* dolomite-type MgB2SnO6: PBEsol energy of formation -2.4 eV/atom
* La2Ag4SnGa [R-3m, No. 166]: PET-MAD-S 1.6 (machine-learned potential) volume 23 Å³/atom
* Ga2AlPAs2 [I-4m2, No. 119]: PBE+D4 calculated smallest direct gap 1.290 eV
* Ni4SeTe3 [P4mm]: rev-vdW-DF2 energy of formation -0.2 eV/atom
* hexagonal copper(II) selenide, +1.6% axial strain in the [0001] direction: optB88-vdW calculated band gap 0.0 eV
* NiRhAl2 [P4/mmm, No. 123]: PBEsol resistivity times mean free path, ρλ (mean over directions) 11.19 10⁻¹⁶ Ω m², resistivity times mean free path, ρλ (in the basal plane) 11.81 10⁻¹⁶ Ω m², resistivity times mean free path, ρλ (along c) 10.12 10⁻¹⁶ Ω m², Poisson's ratio (Hill average) 0.304, longitudinal speed of sound in a polycrystal 6.521 km/s, transverse speed of sound in a polycrystal 3.460 km/s
* LuInGa2O6 [P-3m1, No. 164]: r²SCAN volume 12 Å³/atom
* NiZnGa4 [C2/m, No. 12], (001)-plane biaxial strain: -1.5%: LDA calculated band gap 0.0 eV
* Ta3Nb3Ru2C4 [P-3m1], -1% uniaxial strain along [1-100]: PBE mean transverse strain 0.264 %
* TaNbO5 [Pm, No. 6], (010)-plane biaxial strain: +2%: PBE longest distance from Nb to its first shell of neighbours 2.367 Å, strain normal to the (010) plane -0.745 %
* ZnCu2 [I4/mmm]: PBE volume 13 Å³/atom
* LaMn9Si2 [I4_1/amd, No. 141]: PBE largest spin moment on one atom 2.340 μB
* AlP (aluminum phosphide) [P-6m2, No. 187]: GFN1-xTB (tight binding) energy relative to the wurtzite structure 331.1 meV/atom
* Sr2HfTiO6 [Amm2, No. 38], (001)-plane biaxial strain: +1.5%: LDA (remark: doubtful: the differences between the cells may be largely numerical noise or rounding) mean electron mass 2.47 m_e
* YAlO3 [R-3c]: PBE volume 10 Å³/atom; vs experiment: YAlO3 (P63/mmc): volume = 12.34 Å³/atom (diffraction)
* CsKHfF6 [P3m1, No. 156], using the CsRbHfF6 cell parameters: HSE06@PBE calculated smallest direct gap 9.418 eV